- CuMoO4-III in P-1, -3% biaxial strain in the (010) plane: DFT (PBEsol) (remark: not the ground state; doubtful) volume 10.6 Å³ per atom [experiment: unstrained CuMoO4 (P-1): volume 11.13 Å³/atom (diffraction)]
- NbW4RuC6 in P-6m2, no. 187: PET-OMat-S (machine-learned potential) volume 10.6 Å³ per atom